DFT results

Q: What does PBEsol give for Y6BiO12 in R-3 (-1.5% biaxial strain in the (11-20) plane)?
A: The atomic volume is 14 Å^3/atom.

Q: What does MS1 give for Zn2MgBeS4 in P-42m (-1.5% biaxial strain parallel to (100))?
A: The atomic volume is 19 Å^3/atom.

Task: estimate the PBEsol result for rock-salt VC in Fm-3m.
Answer: atomic volume 9 Å^3/atom
As measured, it has a volume of 9.14 Å³/atom (diffraction).

Task: estimate the SevenNet-0 (machine-learned potential) result for Cr3Si-type Nb3Si.
Answer: atomic volume 17 Å^3/atom
In experiments on Nb3Si (Pm-3m), the volume is 18.79 Å³/atom (diffraction).

Q: What does HSE12 give for InBa5 in P4/mmm?
A: The atomic volume is 59 Å^3/atom.

Q: What does PBEsol give for V2ZrN3 in P4/mmm?
A: The atomic volume is 10 Å^3/atom.

Q: What does PET-OMat-S (machine-learned potential) give for Ag3AuLa2 in Pmm2 (P = 3 GPa)?
A: The atomic volume is 24 Å^3/atom.

Task: estimate the PBEsol result for SnZrHfC in P-6m2.
Answer: atomic volume 17 Å^3/atom